Task: estimate the MACE-MPA-0 (machine-learned potential) result for CuGaSn₂O₆ in R3 (remark: without LO-TO splitting).
Answer: highest zone-center phonon 568 cm⁻¹

Task: estimate the hybrid DFT (HSE06) result for ordered Mg₀.₄Zn₀.₂Cd₀.₄O in Imm2.
Answer: bulk modulus 119 GPa

Q: What does DFT (r2SCAN) give for AuBi in Cmcm?
A: The volume is 26 Å³ per atom.

Task: estimate the DFT (r2SCAN) result for AlB3P4 in Cm.
Answer: mean distance from B to its 4 nearest neighbours 2.030 Å and mean distance from Al to its 4 nearest neighbours 2.236 Å

Q: What does r2SCAN+SOC give for InB₄NP₄ in R3m?
A: The electron effective mass is 0.38 electron masses.

Q: What does rVV10 give for Ge₃S₃Se₂Te in P3m1?
A: The density of states within about 0.2 eV of the Fermi level is 0.354 states/eV per atom.

Q: What does DFT-PBEsol give for Cd₃HgZn₂Te₆ in Cm?
A: The hole mass (harmonic mean over directions) is 0.119 m_e, the shear modulus (Hill average) is 16.69 GPa, the Young's modulus (Hill average) is 44.43 GPa, the Poisson's ratio (Hill average) is 0.331 and the longitudinal speed of sound in a polycrystal is 3.262 km/s.

Task: estimate the DFT (r2SCAN) result for CuSbS in Pmn21.
Answer: density of states within about 0.2 eV of the Fermi level 0.330 states/eV per atom, Drude plasma energy (mean over directions) 4.140 eV and resistivity times mean free path, ρλ (mean over directions) 19.04 10⁻¹⁶ Ω m²

Q: What does DFT (r2SCAN) give for La₂InSi in Amm2?
A: The density of states within about 0.2 eV of the Fermi level is 0.939 states/eV per atom, the mean Fermi velocity is 2.390 10⁵ m/s, the Drude plasma energy (mean over directions) is 2.639 eV and the resistivity times mean free path, ρλ (mean over directions) is 20.84 10⁻¹⁶ Ω m².

Measurements on Li3TaO4 (C2/c) find a volume of 9.43 Å³/atom (293 K, diffraction).
Q: What does hybrid DFT (HSE06) give for Li3TaO4 in C2/m?
A: The volume is 9 Å³ per atom.

Q: What does DFT (r2SCAN) give for ordered Cd₀.₂Hg₀.₈S₀.₂Te₀.₈ in Imm2?
A: The density is 7.259 g/cm³, the mean distance to the nearest neighbour is 2.766 Å, the lattice constant a is 4.568 Å, the lattice constant b is 4.573 Å, the lattice constant c is 31.91 Å and the mean distance from the Cd site to its 4 nearest neighbours is 2.715 Å.

Q: What does HSE12+SOC give for TiRuC in Pmn2₁?
A: The density of states within about 0.2 eV of the Fermi level is 0.108 states/eV per atom.

Task: estimate the EAM (force field) result for Pd₃Au in R-3m.
Answer: volume 15 Å³ per atom

Task: estimate the TPSS result for ordered Na₂AuP₀.₅Sb₀.₅ in Amm2.
Answer: formation energy -0.4 eV per atom

Q: What does DFT-PBEsol give for YHfN2 in R-3m?
A: The volume is 13 Å³ per atom.

Q: What does PET-OMat-S (machine-learned potential) give for PdPt3Ag in C2/c?
A: The bulk modulus is 190 GPa.